LAK run on titanium vanadium boride (Ti2VB6) [#166] (remark: doubtful: it includes the strain energy of another functional's geometry) finished: formation energy = -0.96 eV atom⁻¹
DFT-PBEsol run on vanadium tantalum nitride (VTaN2) [#44] finished: formation energy = -1.33 eV atom⁻¹
DFT-PBE run on tungsten molybdenum germanide (WMoGe) [#156] (remark: doubtful: it includes the strain energy of another functional's geometry) finished: formation energy = 0.34 eV atom⁻¹
DFT-PBEsol run on tantalum phosphide [#187] finished: formation energy = -1.01 eV atom⁻¹
DFT-PBE run on ordered Al0.75In0.25P [#215] finished: formation energy = -0.55 eV atom⁻¹
DFT-PBEsol run on HfZr2C3 [I4/mmm] finished: formation energy = -0.96 eV atom⁻¹
DFT-PBEsol run on YPtAs [F-43m] finished: formation energy = -1.14 eV atom⁻¹
PET-MAD-S 1.6 (machine-learned potential) run on potassium cadmium phosphide (K4CdP2) [#166] finished: formation energy = -0.49 eV atom⁻¹
DFT-PBEsol run on Sn-Cu-In compound Sn2CuIn [#187] finished: formation energy = 0.09 eV atom⁻¹
PET-OMAD-S (machine-learned potential) run on L10 TiGa [P4/mmm] finished: formation energy = -0.53 eV atom⁻¹
BLYP run on Ta-Ru-Al compound TaRu2Al [#123] (remark: doubtful: it includes the strain energy of another functional's geometry) finished: formation energy = -0.63 eV atom⁻¹
LAK run on Li-Ir-Al compound LiIrAl2 [#225] (remark: doubtful: it includes the strain energy of another functional's geometry) finished: formation energy = -0.83 eV atom⁻¹
DFT-PBE run on tungsten tantalum silicide (WTaSi) [#46] finished: formation energy = -0.34 eV atom⁻¹
DFT-PBEsol run on ordered Hf0.5Zr0.5TiN [#38] finished: formation energy = -1.40 eV atom⁻¹
PET-OMAD-S (machine-learned potential) run on IrCuAl2 [P4/mmm] finished: formation energy = -0.57 eV atom⁻¹
DFT-PBEsol run on PdIn [Pm-3m] finished: formation energy = -0.53 eV atom⁻¹; vs lab value: formation enthalpy = -122.8 kJ/mol (powder, 320 K, liquid-tin solution calorimetry)
PET-OMAD-S (machine-learned potential) run on Mo2AsP [P-6m2] finished: formation energy = -0.53 eV atom⁻¹
PET-OMAD-S (machine-learned potential) run on beta-brass (CuZn) finished: formation energy = -0.11 eV atom⁻¹; vs lab value: formation enthalpy = -23 kJ/mol
DFT-r2SCAN run on VNbCN [P3m1] finished: formation energy = -0.85 eV atom⁻¹
DFT-PBE run on strontium tin germanide (SrSnGe) [#187] finished: formation energy = -0.41 eV atom⁻¹
DFT-PBEsol run on ordered Hf0.25Zr0.75N [#221] finished: formation energy = -1.97 eV atom⁻¹
DFT-r2SCAN run on MoVC [P3m1] finished: formation energy = -0.39 eV atom⁻¹
PET-MAD-S 1.6 (machine-learned potential) run on WSiC2 [#156] finished: formation energy = 0.16 eV atom⁻¹
DFT (LDA) run on galena (lead sulfide), initial structure: rock salt finished: formation energy = -0.64 eV atom⁻¹; vs lab value: formation enthalpy = -100 kJ/mol (298 K)
PET-OMat-S (machine-learned potential) run on titanium zirconium nitride (TiZr2N3) [#164] finished: formation energy = -1.77 eV atom⁻¹
DFT-r2SCAN run on Ir-Cu compound Ir3Cu [#187] finished: formation energy = 0.11 eV atom⁻¹
PET-OMAD-S (machine-learned potential) run on L12 PdCu3 [#221] finished: formation energy = -0.10 eV atom⁻¹
MACE-MPA-0 (machine-learned potential) run on zirconium titanium tantalum nitride (ZrTi2TaN4) [#99] finished: formation energy = -1.54 eV atom⁻¹
LAK run on Au-Ag-In compound AuAg2In [#164] (remark: doubtful: it includes the strain energy of another functional's geometry) finished: formation energy = 0.11 eV atom⁻¹
DFT-PBEsol run on lithium thiogallate [#122] finished: formation energy = -1.04 eV atom⁻¹
DFT-PBEsol run on Ni-Cu-Al compound NiCu2Al [#216] finished: formation energy = -0.28 eV atom⁻¹
DFT-r2SCAN run on Ba2AsCl [R-3m] finished: formation energy = -2.01 eV atom⁻¹